Task: estimate the LDA result for Fe3RhN (Pm-3m) (-0.8% biaxial strain in the (111) plane) (remark: doubtful).
Answer: net spin moment 1.3 Bohr magnetons per atom
As measured, unstrained Fe3RhN (Pm-3m) has a saturation moment per atom of 1.66 μB (powder, saturation magnetisation).

Q: What does MACE-MPA-0 (machine-learned potential) give for Ag2VNbO6 (Fm-3m) (remark: without LO-TO splitting)?
A: The maximum zone-center phonon frequency (no LO-TO splitting) is 849 cm-1.

Q: What does rev-vdW-DF2 give for SnWSeTe3 (P3m1) (at 1 GPa)?
A: The volume is 26 A^3/atom.

Task: estimate the MACE-MPA-0 (machine-learned potential) result for CrFeCoSi (F-43m).
Answer: volume 11 A^3/atom

Q: What does PBE give for Ge3Sc2Se3Te3 (C2/m) (+1.6% uniaxial strain along [001]) (remark: doubtful: the gap is so narrow that the bands may be inverted)?
A: The effective mass of electrons is 0.61 m_0.

Q: What does mBJ give for ordered Ga0.5Al0.5As0.5Sb0.5 (P3m1) (+1% biaxial strain in the (0001) plane)?
A: The calculated VBM–CBM gap is 0.9 eV.

Q: What does LDA give for AgAuSn6Bi2 (P2)?
A: The volume is 26 A^3/atom.

Q: What does PBE give for ordered AlP0.6As0.4 (R3m)?
A: The volume is 22 A^3/atom.

Task: estimate the PBEsol result for ordered Sc0.5Ga0.5N (P-4m2) (+3% uniaxial strain along [100]).
Answer: effective mass of electrons 0.29 m_0

Q: What does PBE give for zinc blende AlP (remark: without LO-TO splitting)?
A: The maximum zone-center phonon frequency (no LO-TO splitting) is 426 cm-1.
Experiment gives it a zone-centre TO phonon of 54.6 meV (300 K).

Task: estimate the HSE06@PBE result for CsYCdSe3 (Cmcm) (+3.6% shear strain between [010] and [001]).
Answer: calculated VBM–CBM gap 3.1 eV
Measurements on CsYCdSe3 (Cmcm) find an optical gap of 2.54 eV (for light along the 11.1 Å axis, at an unstated temperature, by optical absorption, on a single crystal).

Task: estimate the PW91 result for SnHfO4 (Cmmm) (remark: doubtful: it includes the strain energy of another functional's geometry).
Answer: formation energy -2.6 eV atom⁻¹

Q: What does PBEsol give for BaSnO2 (P4mm)?
A: The calculated VBM–CBM gap is 0.9 eV.

Q: What does PBE give for KRbCr2O3 (R-3m) (at 3 GPa)?
A: The volume is 21 A^3/atom.

Task: estimate the LDA result for CsCdI2Br (C2).
Answer: formation energy -1.3 eV atom⁻¹

Q: What does vdW-DF-C09 give for ordered CuAl0.5Ga0.5O2 (P-31m) (remark: doubtful)?
A: The direction-averaged hole mass mh (harmonic mean) is 4.227 m_0.

Q: What does PBE give for cubic perovskite BaNbO3 (Pm-3m)?
A: The formation energy is -2.8 eV atom⁻¹.

Q: What does PBEsol give for Ag3Cu5O4 (Cm) (+0.8% uniaxial strain along [001])?
A: The direction-averaged hole mass mh (harmonic mean) is 0.514 m_0, the energy relative to the unstrained structure is 0.053 meV per atom and the uniaxial tensile stress (negative in compression) is 0.157 GPa.

Task: estimate the PBEsol result for CdMnSe2 (R-3m) (+1.2% biaxial strain in the (0001) plane).
Answer: volume 21 A^3/atom

Q: What does MEAM (force field) give for MnFe2Ni (C2/m) (-1% biaxial strain in the (001) plane)?
A: The volume is 12 A^3/atom.

Q: What does PBE give for MnFeAs (P-62m)?
A: The volume is 13 A^3/atom.
As measured, it has a volume of 13.38 Å³/atom (diffraction).

Task: estimate the PBEsol result for Mn2ZnAl (P4/mmm).
Answer: lattice parameter a 2.706 angstrom, unit-cell edge length c 6.973 angstrom, calculated density 6.575 g/cc, mean nearest-neighbour distance 2.588 angstrom, min. Mn–1NN distance 2.588 angstrom and maximum distance from Mn to its first-shell neighbors 2.706 angstrom

Task: estimate the LAK result for Ru2CoNi (P2/m).
Answer: electronic DOS in a window of about ±0.2 eV centered on the Fermi energy 0.807 states/eV per atom, average band velocity magnitude at EF 4.042 10⁵ m/s, electron spin polarization in an energy window around EF -25.99 % and maximum site-projected spin moment 2.188 μ_B

Task: estimate the PBE result for Mn3AlC (Pm-3m).
Answer: electronic DOS in a window of about ±0.2 eV centered on the Fermi energy 0.765 states/eV per atom, electron spin polarization in an energy window around EF -42.11 % and maximum site-projected spin moment 1.352 μ_B
When Mn3AlC (Pm-3m) is measured, the ordered moment is 1.25 μB (perovskite type, for Mn).

Q: What does optB88-vdW give for HfZrO4 (Cmmm) (remark: doubtful: it includes the strain energy of another functional's geometry)?
A: The formation energy is -3.8 eV atom⁻¹.

Task: estimate the rSCAN result for B1 BaSe.
Answer: calculated lowest direct bandgap 2.532 eV
In experiments on it, the smallest direct gap is 3.66 eV (NaCl structure, 2 K, at X).

Task: estimate the PBEsol result for FeCo2Mn (Pmmm).
Answer: formation energy 0.0 eV atom⁻¹

Q: What does PET-OMAD-S (machine-learned potential) give for HfMoN (I-4m2) (remark: without LO-TO splitting)?
A: The maximum zone-center phonon frequency (no LO-TO splitting) is 618 cm-1.

Task: estimate the PBEsol result for TlAsF6 (R-3).
Answer: formation energy -2.1 eV atom⁻¹

Q: What does PBEsol give for TaV3O8 (Amm2) (-1% uniaxial strain along [010])?
A: The maximum distance from V to its first-shell neighbors is 2.025 angstrom and the mean transverse normal strain is 0.432 %.

Q: What does PET-OMat-S (machine-learned potential) give for CoGe (P2_13) (on the lattice of CoSi)?
A: The wavenumber of the lowest-lying optical phonon at the Brillouin zone centre (negative if imaginary) is 163.4 cm-1.

Q: What does PET-OMat-S (machine-learned potential) give for hcp Li (P63/mmc)?
A: The volume is 20 A^3/atom.
In experiments on it, the volume is 21.34 Å³/atom (78 K, diffraction).